According to HSE06+D3(BJ), Sc2BiSbSe4Te2 (Cm) has a cell volume per atom of 26 Å³/atom.
According to r2SCAN, CsMg2Zn2As3 (Pmmm) has a cell volume per atom of 25 Å³/atom.
According to SCAN+rVV10, Ca2AlGaO5 (Cm) has a cell volume per atom of 12 Å³/atom.
At the HSE06 level, Sr2SnPbSi (Pm) shows a cell volume per atom of 32 Å³/atom.
According to HSE03, Cu2Au2Ag (C2/c) (+1.5% biaxial strain parallel to (001)) has a cell volume per atom of 16 Å³/atom.
According to HSE06, Sc2HfC2 (Immm) has a cell volume per atom of 15 Å³/atom.
According to HSE06, SrCa2Se3 (P-3m1) has a cell volume per atom of 28 Å³/atom.
According to PBEsol, Co4As2P2SeS3 (P1) has a cell volume per atom of 14 Å³/atom.
At the r2SCAN+D3(BJ) level, TiMo2SnS8 (P2/m) shows a cell volume per atom of 20 Å³/atom.
At the LDA level, Ti3Rh (Pm-3n) shows a cell volume per atom of 15 Å³/atom.
When Si (Fd-3m) is measured, the volume is 20.02 Å³/atom (298 K, diffraction). According to LAK, Si (P-62m) has a cell volume per atom of 14 Å³/atom.
According to PET-OMAD-S (machine-learned potential), CdZn2SSe2 (I-4m2) has a cell volume per atom of 23 Å³/atom.
According to HSE06, Hg2Cd2Se3Te (P-4m2) has a cell volume per atom of 31 Å³/atom.
According to PET-MAD-S 1.6 (machine-learned potential), Al4N3P (P-43m) (+0.75% biaxial strain parallel to (001)) has a cell volume per atom of 13 Å³/atom.
According to AM05, Mg2Pd (P-3m1) has a cell volume per atom of 17 Å³/atom.
At the vdW-DF level, Sn2Zn2Se3Te (C2) (remark: doubtful: it relaxed to a cell whose proportions differ from the given one's by over 8%) shows a cell volume per atom of 31 Å³/atom.
At the AM05 level, Ca4AsSbO (I4mm) shows a cell volume per atom of 24 Å³/atom.
At the GFN1-xTB (tight binding) level, wurtzite AlP (P63mc) (at 1 GPa) shows a cell volume per atom of 21 Å³/atom.
When Mg2SiO4 (Fd-3m) is measured, the volume is 9.36 Å³/atom (diffraction). At the GAM level, Mg2SiO4 (Fd-3m) shows a cell volume per atom of 10 Å³/atom.
At the HSE06 level, LaFeF6 (Fm-3m) shows a cell volume per atom of 19 Å³/atom.
Experimentally, MoP (P-6m2) has a volume of 14.35 Å³/atom (diffraction). At the OFR2 level, hexagonal MoP shows a cell volume per atom of 14 Å³/atom.
According to MACE-MPA-0 (machine-learned potential), Ba4BiAsO8 (Cmmm) has a cell volume per atom of 17 Å³/atom.
At the HSE06+D3 level, GeH3Cl (Cmc2_1) (under 4 GPa pressure) shows a cell volume per atom of 13 Å³/atom.
In the lab, BiScO3 (C2) shows a volume of 13.73 Å³/atom (diffraction). At the PBEsol level, BiScO3 (R3c) shows a cell volume per atom of 13 Å³/atom.
According to HSE06, SrLaSi2 (Cmcm) has a cell volume per atom of 27 Å³/atom.
According to r2SCAN+rVV10, TiCoZn (Cmcm) has a cell volume per atom of 13 Å³/atom.
According to r2SCAN, Al2Te4Se (I4/m) has a cell volume per atom of 32 Å³/atom.
At the HSE06+D3 level, SiBr2Cl (C2/m) (under 2 GPa pressure) shows a cell volume per atom of 29 Å³/atom.
At the rMS-RPBEl level, Au2SnSb (R-3m) (+0.75% biaxial strain parallel to (11-20)) shows a cell volume per atom of 23 Å³/atom.
At the r2SCAN level, CaCo2Si2 (I4/mmm) (+1.2% biaxial strain parallel to (001)) shows a cell volume per atom of 15 Å³/atom.
At the r2SCAN level, Hf2N2Se (P-3m1) shows a cell volume per atom of 15 Å³/atom.
Experimentally, unstrained GeBi2Te4 (R-3m) has a volume of 29.61 Å³/atom (diffraction). According to r2SCAN+rVV10, GeBi2Te4 (R-3m) (-0.5% [0001] uniaxial strain) has a cell volume per atom of 32 Å³/atom.